[HSE06@PBE] NaBCl₄ (Cmcm, No. 63): calculated smallest direct gap = 7.282 eV
[HSE06] Pb₂Cd₆S₇Se (P3m1, No. 156): calculated smallest direct gap = 1.871 eV, median energy of the optical transitions = 5.908 eV
[HSE06] monoclinic AgCNS, +6.75% [100]/[010] shear strain: calculated smallest direct gap = 3.816 eV
[r2SCANh] Mg₂ZnS₂Se (Cmc2₁, No. 36): calculated smallest direct gap = 3.990 eV
[r2SCAN] PbGe₂Si₅ (Pmm2, No. 25) (remark: doubtful: the gap is so narrow that the bands may be crossed or inverted): calculated smallest direct gap = 0.345 eV
[HSE06] lithium scandium titanium oxide (LiScTi₂O₆) (R3, No. 146): calculated smallest direct gap = 5.072 eV
[HSE06] orthorhombic-I hafnium oxide (Pbca, No. 61), +2% strain applied along the [100] axis: calculated smallest direct gap = 6.056 eV [measured: unstrained HfO2 (phase not stated): smallest direct gap = 5.9 eV]
[B1WC] TiSiO₄ (titanium orthosilicate) (P2₁, No. 4): calculated smallest direct gap = 5.253 eV
[LAK] PtSi₂O₄ (P2₁/c, No. 14), -1% strain applied along the [100] axis: calculated smallest direct gap = 1.431 eV
[GW (G₀W₀@PBEsol)] β-Li3PO4 (Pmn21), -3% uniaxial strain along [100]: calculated smallest direct gap = 9.027 eV [measured: unstrained Li3PO4 (Pnma): optical gap = 8.16 eV (single crystal, 293 K, optical absorption edge at K = 100 cm-1)]
[HSE06] InAl₇As₇P (Cm, No. 8), (100)-plane biaxial strain: -1.5%: calculated smallest direct gap = 1.981 eV
[HSE06] SiGe (P4₁22, No. 91): calculated smallest direct gap = 0.987 eV